Calculated properties

## CdZn4Se5 (space group I-4m2)
HSE06 results
calculated minimum direct band gap: 2.068 eV
measured: Cd0.2Zn0.8Se (alloy, zincblende, F-43m): band gap = 2.37 eV (film, 300 K, spectroscopic ellipsometry)

## Mo₃S₃Se₂Te (space group #8), -0.75% biaxial strain in the (001) plane
rev-vdW-DF2 results
calculated minimum direct band gap: 1.272 eV

## Hg₄CdMgTe₆ (space group #156)
HSE06 results
calculated minimum direct band gap: 0.415 eV

## Rb2ZrCl4Br2 (space group I4/mmm), on the lattice of Rb2TiCl4Br2
RS-DDH results
calculated minimum direct band gap: 5.480 eV
measured: unstrained Rb2ZrCl4Br2 (alloy, Fm-3m): optical gap = 3.78 eV (optical band gap)

## magnesium boronitride (Mg₃BN₃) (space group #123)
M06 results
calculated minimum direct band gap: 2.644 eV

## BeZn2O3 (space group Imm2)
PBE0 results
calculated minimum direct band gap: 4.262 eV

## MgBe₃Te₄ (space group #215)
PBEsol results
calculated minimum direct band gap: 1.984 eV

## ordered Cd₀.₂₅Mg₀.₇₅Se₀.₂₅Te₀.₇₅ (space group #38)
HSE03 results
calculated minimum direct band gap: 2.015 eV
m_h* (harmonic average over directions): 0.403 mₑ

## ordered KTe₀.₅Se₁.₅ (space group #9), on the lattice of K2TeS3
HSE06 results
calculated minimum direct band gap: 2.596 eV

## ScHg₂AgSe₄ (space group #121), on the lattice of AgHg2AlSe4
GW (G0W0@HSE06) results
calculated minimum direct band gap: 1.789 eV

## As₂S₂Se (space group #166)
rVV10 results
calculated minimum direct band gap: 0.610 eV

## ordered ZnSnAs₁.₅Sb₀.₅ (space group #5), -2.4% biaxial strain in the (001) plane
HSE06 results
calculated minimum direct band gap: 0.545 eV
strain energy: 10.72 meV per atom
mean biaxial stress (tension positive): -2.664 GPa

## Al₂MgGeN₄ (space group #6)
r2SCAN0 results
calculated minimum direct band gap: 4.730 eV

## Pt₃PdHf₄Ge₄ (space group #215)
DD-r2SCANH results
calculated minimum direct band gap: 1.245 eV

## Mg2Cd3Te5 (space group I-4m2), +2.4% uniaxial strain along [100], other dimensions held
WC results
calculated minimum direct band gap: 1.239 eV
measured: Cd0.6Mg0.4Te (alloy, F-43m): band gap = 2.35 eV (film, 5 K)

## MgCdZn2O4 (space group Cmmm)
DD-RSH-CAM results
calculated minimum direct band gap: 3.566 eV

## In₂LaRbCl₆ (space group #146)
DD-r2SCANH results
calculated minimum direct band gap: 5.702 eV

## NbLaMg₂O₆ (space group #146)
r2SCAN50 results
calculated minimum direct band gap: 8.647 eV

## YK₂O₆Cl (space group #225)
DD-r2SCANH+SOC results
calculated minimum direct band gap: 4.032 eV

## ordered Mg₀.₅Zn₀.₅S (space group #160), on the lattice of MgZnSe2
PBEsol results
calculated minimum direct band gap: 1.792 eV

## Bi₂MgCaRb₂ (space group #115)
DD-r2SCANH results
calculated minimum direct band gap: 1.563 eV

## ordered Hg₀.₄Cd₀.₆S₀.₈Se₀.₂ (space group #160)
TPSSh results
calculated minimum direct band gap: 0.629 eV

## ordered Cd₀.₂₅Hg₀.₇₅S₀.₅Te₀.₅ (space group #38)
r2SCANh results
calculated minimum direct band gap: 0.307 eV

## red copper oxide (Cu₂O) (space group #224), +0.75% uniaxial strain along [111]
HSE12s results
calculated minimum direct band gap: 2.288 eV
measured: unstrained Cu2O (Pn-3m): band gap = 2.1 eV (298 K)